Simulation summary

RbHgAuS₂ (Cmme, no. 67) by MACE-MPA-0 (machine-learned potential) (remark: without LO-TO splitting) → highest zone-center phonon 327 cm⁻¹
ZrSn2O6 (P-31m), on the lattice of ZrGe2O6 by LDA → lowest optical phonon at the zone centre (negative if imaginary) 54.33 cm⁻¹
EuLaZn₃In (P3m1, no. 156) by MACE-MPA-0 (machine-learned potential) → lowest optical phonon at the zone centre (negative if imaginary) 36.89 cm⁻¹
NbBrCl (P3m1, no. 156) by RPA@r2SCAN (remark: doubtful: the cells may be in different spin or electronic states, so their differences needn't come from the stated change) → formation energy -1.0 eV per atom
Co₃Ga₂Ge (Cmmm, no. 65), +1.2% shear deformation between [100] and [001] by MACE-MPA-0 (machine-learned potential) → energy relative to the unstrained cell 0.461 meV/atom, shear stress 1.037 GPa
ScTiNO₂ (I2₁2₁2₁, no. 24) by HISS → volume 11 Å³ per atom
LaIrGe3 (I4mm) by N12 → volume 19 Å³ per atom
LiHfPtGa (F-43m) by WC → electron effective mass 1.68 electron masses
Ni₂SnO₄ (Fd-3m, no. 227) by LDA (remark: not the ground state) → largest spin moment on one atom 1.536 μB
ScTa2Al4 (I4/mmm) by PBEsol → volume 17 Å³ per atom
GaIn₄P₂As₃ (Imm2, no. 44), (001) plane strained biaxially by +2% by SevenNet-l3i5+D3(BJ) (machine-learned potential) → lowest optical phonon at the zone centre (negative if imaginary) 45.28 cm⁻¹
Mg4LaSi3 (P4/mmm) by PET-MAD-S 1.6 (machine-learned potential) → lowest optical phonon at the zone centre (negative if imaginary) 99.25 cm⁻¹
In₃BP₄ (Pmm2, no. 25) by HSE06 → volume 21 Å³ per atom
Cd₂Zn₃S₂Te₃ (R3m, no. 160), at 0.5 gigapascals by Stillinger-Weber (force field) → lowest optical phonon at the zone centre (negative if imaginary) 36.40 cm⁻¹
Sn₂GeSi (C2, no. 5), under uniaxial strain of +2.4% in the [100] direction by PBEsol+SOC → density of states within about 0.2 eV of the Fermi level 0.032 states/eV per atom
rock-salt ScSe by PBEsol → volume 20 Å³ per atom; vs observed: volume 20.09 Å³/atom (diffraction)
KZrSbO₅ (C2/c, no. 15) by SevenNet-l3i5 (machine-learned potential) → shear modulus (Hill average) 28.08 GPa, Young's modulus (Hill average) 74.03 GPa, Poisson's ratio (Hill average) 0.318, longitudinal speed of sound in a polycrystal 5.019 km/s, transverse speed of sound in a polycrystal 2.592 km/s, elastic Debye temperature 339.4 K
SnZrGe2O7 (C2) by MACE-MPA-0 (machine-learned potential) (remark: without LO-TO splitting) → highest zone-center phonon 801 cm⁻¹
CaZn₃O₄ (R-3m, no. 166) by PBEsol → volume 11 Å³ per atom
SnGeSe3 (R-3) by vdW-DF3-opt1 → volume 25 Å³ per atom
Sc₄InGaN₆ (C2/m, no. 12) by PBEsol → volume 11 Å³ per atom
RuRh₂ (I4/mmm, no. 139) by r2SCAN → density 12.45 g/cm³, mean distance to the nearest neighbour 2.656 Å, lattice constant a 2.679 Å, lattice constant c 11.41 Å, mean distance from the Rh site to its 12 nearest neighbours 2.692 Å
B₄PAs₂Sb (Pmm2, no. 25), (100) plane strained biaxially by +1% by PET-OMat-S (machine-learned potential) → mean lattice thermal conductivity at 300 K 165.8 W/(m K), mean lattice thermal conductivity at 300 K with a single isotope of each element 190.6 W/(m K)
Y₂SnSe₄ (C2/m, no. 12) by LDA → calculated band gap 0.5 eV